Crystal  Symmetry  Case  lab value  Method  Remark  Volume [A^3/atom]
Ba₂Cu₂Cd₂S₅  C2/m  +2% uniaxial strain along [001]  -  PET-OMAD-S+D3(BJ) (machine-learned potential)  -  21
Au₂Pd₂In  C2/m  -  -  SevenNet-l3i5 (machine-learned potential)  -  18
Hf₂N₂O  I4/mmm  -  -  DFT (LDA)  -  17
TaGe₂  P6₂22  at 5 GPa  TaGe2 (P6222) at ambient pressure: volume = 15.79 Å³/atom (diffraction)  PET-OMAD-S (machine-learned potential)  -  15
ordered CdS₀.₈Se₀.₂  I4̄  -  -  Stillinger-Weber (force field)  -  25
AuCu5Ga2  I4/mmm  -  -  DFT-r2SCAN  -  13
Mo₂Cr₃Fe  R3̄m  at 12 GPa  -  PET-OMat-S (machine-learned potential)  -  12
HfZrMo2Ge2  I4mm  -  -  DFT-HSE06  -  17
Ag2CdGeSe3Te  Cm  -0.8% biaxial strain in the (010) plane  -  DFT (LDA)  -  26
Nb₂Pt  P4/nmm  -  -  mBEEF  -  17
HfWGe2Si2  P4mm  -  -  PET-OMAD-S (machine-learned potential)  -  15
RuSbAs  Pmn2₁  -  -  DFT-r2SCAN  -  19
Cu4ZnAl  C2/m  +0.75% biaxial strain in the (100) plane  -  DFT-HSE06  -  13
Mg₂Pb₄Se₅Te  P3m1  -  -  vdW-DF  -  38
Sc2InAl2N5  I4mm  -  -  PET-OMAD-S (machine-learned potential)  -  10
CuO  F-43m  -  CuO (C2/c): volume = 9.85 Å³/atom (diffraction)  DFT-r2SCAN  -  11
Hf3Al2B4  R32  +1.6% uniaxial strain along [1-100]  -  DFT-r2SCAN  -  12
SnB₂TiO₆  R3̄  -1.6% biaxial strain in the (11-20) plane  -  DFT-PBEsol  -  11
BaMgOPo  P63mc  -  -  DFT-r2SCAN  -  29
Na₂Ta₂SeS₃  P3m1  -  -  DFT-PBEsol  -  18
FrLuSe2  R-3m  +1.6% biaxial strain in the (10-10) plane  -  DFT-PBEsol  -  31
InAl3Sb2P2  P3m1  +0.5% uniaxial strain along [1-100]  -  DFT-PBEsol  -  26
LiAgAl₂S₄  I4̄  -  -  DFT-r2SCAN  -  21
Ba₂ScRuO₆  Fm3̄m  -  -  SevenNet-0 (machine-learned potential)  not the ground state  14